Calculated properties

We ran r2SCAN meta-GGA on CuAl5 [#63] and found that its ΔEf is -0.07 eV atom⁻¹.

We ran r2SCAN meta-GGA on Ti3MoN4 [#221] and found that its B0 is 312 GPa.

We ran r2SCAN meta-GGA on the Ta5Ga2C3(01-18) surface [#166] and found that its work function φ is 3.87 eV.

We ran r2SCAN meta-GGA on hexagonal perovskite Ba5Ta4O15 and found that its lattice contribution to the thermal conductivity at 300 K, maximized over direction (Boltzmann equation, r2SCAN functional) is 3.87 W/(m K).

We ran the bands' velocities (r2SCAN, with PBEsol's spin-orbit correction) on Rh5Pt2 [#139] and found that its r²SCAN intraband plasma frequency with spin-orbit coupling correction, if any is 7.04 eV.

We ran r2SCAN+rVV10 on Rb2Tl4O7 [#162] and found that its density is 8.30 g/cm3, its signed distance to the hull of all other phases (positive above) is 27 meV per atom and its cohesive energy per atom is 3.42 eV atom⁻¹.

We ran r2SCAN+rVV10 on baddeleyite-type tantalum oxynitride and found that its highest Γ-point phonon frequency without LO–TO splitting is 852 cm-1, its Raman efficiency of the most intense line between 120 and 400 cm⁻¹ is 662.7 10⁻⁹ per cm and steradian, its peak area of the strongest Raman mode in the 120–400 cm⁻¹ region normalized to the area of the entire spectrum is 16 % and its Raman efficiency summed over all non-longitudinal modes between 120 and 400 cm⁻¹ is 1748.6 10⁻⁹ per cm and steradian. Experimentally, it has a highest zone-centre phonon of 835 cm⁻¹ (powder, Raman at ambient conditions).

We ran HSE06 hybrid DFT on LiBiSiO4 [Pnma] and found that its magnetization M is 0.00 μB/atom.

We ran r2SCAN meta-GGA on Mn4FeGe [#12] and found that its V/N is 13.4 Å^3/atom.

When InAs2Te [#123] is calculated with r2SCAN+rVV10, the lowest optical phonon frequency ω_opt(Γ) is -164 cm-1 and the highest Γ-point phonon frequency without LO–TO splitting is 180 cm-1.

We ran r2SCAN meta-GGA on OsSbTe [#14] and found that its B0 is 132 GPa.

When Sm2(CN2)3 [#12] is calculated with r2SCAN meta-GGA, the lattice contribution to the thermal conductivity at 300 K, maximized over direction (Boltzmann equation, r2SCAN functional) is 11.24 W/(m K).

When Ag2MgSiTe4 [#121] is calculated with Boltzmann equation in r2SCAN, the relative coherence contribution to the lattice thermal conductivity at 300 K (BTE, r2SCAN) is 7.44 %, the ratio of maximum to minimum directional lattice thermal conductivity at 300 K from the Boltzmann transport equation with the r2SCAN functional is 1.42, the smallest principal value of the lattice thermal conductivity tensor at 300 K from the Boltzmann transport equation with r²SCAN is 0.94 W/(m K), the average phonon linewidth-to-frequency ratio at 300 K from the Boltzmann transport equation with r2SCAN is 3.88 % and the directionally averaged lattice thermal conductivity κL at 300 K from the r2SCAN phonon BTE is 1.20 W/(m K).

We ran r2SCAN meta-GGA on the LaMg3Ga2(001) surface [#12] and found that its work function φ is 2.87 eV.

When the GdRh4B4(110) surface [#137] is calculated with r2SCAN meta-GGA, the surface energy γ is 1.87 J/m².

When Mg5(PO4)3F [#176] is calculated with r2SCAN meta-GGA, the energy separation to the next conduction band at the CBM is 2.64 eV, the minimum splitting between the top two valence bands near the VBM is 0.00 eV, the effective hole mass mh* along the direction of smallest mass is 3.93 m0, the effective hole mass mh* along the direction of largest mass is 8.78 m0, the energy separation between the VBM and the opposite-spin valence band edge is 0.00 eV and the VB1–VB2 splitting at the VBM is 0.00 eV.